DFT results

Q: What does hybrid DFT (HSE06) give for BiSb5O8S (space group P1)?
A: The calculated band-gap energy is 2.6 eV.

Q: What does DD-RSH-CAM give for baddeleyite-type NbNO (space group P21/c)?
A: The calculated band-gap energy is 2.9 eV.
Experiment gives NbNO (P21/c) an optical gap of 2.1 eV (at an unstated temperature, on a film).

Q: What does hybrid DFT (HSE06) give for Zr2Nb2Zn (space group I4/mmm)?
A: The calculated band-gap energy is 0.0 eV.

Task: estimate the DFT (r2SCAN) result for TiTaW2Mo4 (space group R-3m).
Answer: calculated band-gap energy 0.0 eV

Q: What does DFT-PBEsol give for CuAu7Ag2 (space group C2)?
A: The calculated band-gap energy is 0.0 eV.

Task: estimate the hybrid DFT (HSE06) result for ordered In0.25Al0.75P (space group I4/mmm) (on the lattice of InAl3As4).
Answer: calculated band-gap energy 0.0 eV

Q: What does DFT-PBEsol give for Hf2W2CN2 (space group Imm2)?
A: The calculated band-gap energy is 0.0 eV.

Q: What does DFT (r2SCAN) give for InS (space group Pnnm) (-4.5% biaxial strain in the (010) plane, other dimensions held)?
A: The calculated band-gap energy is 1.3 eV.
Measurements on unstrained InS (orthorhombic, Pnnm) find a band gap of 1.9 eV.

Q: What does evGW0@PBEsol give for BeO (space group Fm-3m)?
A: The calculated band-gap energy is 11.2 eV.
In experiments on BeO (P63mc), the band gap is 10.6 eV.

Q: What does N12-SX give for Ge7Si3 (space group Imm2)?
A: The calculated band-gap energy is 1.1 eV.

Q: What does optB88-vdW give for Au2ZnSiTe4 (space group I-4)?
A: The calculated band-gap energy is 0.0 eV.

Task: estimate the evGW0@r²SCAN result for ordered Cd0.5Zn0.5Sn0.5Ge0.5O2 (space group Pm).
Answer: calculated band-gap energy 1.6 eV

Task: estimate the MS0 result for Mo4Al3 (space group I4/mmm).
Answer: calculated band-gap energy 0.0 eV

Task: estimate the MGGAC result for BaBeSiO4 (space group Cm).
Answer: calculated band-gap energy 5.6 eV

Q: What does GW (G₀W₀@HSE06) give for Sr4GeTe5 (space group I4/mmm)?
A: The calculated band-gap energy is 1.7 eV.

Q: What does hybrid DFT (HSE06) give for TiIr7 (space group Fm-3m) (+2% biaxial strain in the (001) plane, other dimensions held)?
A: The calculated band-gap energy is 0.0 eV.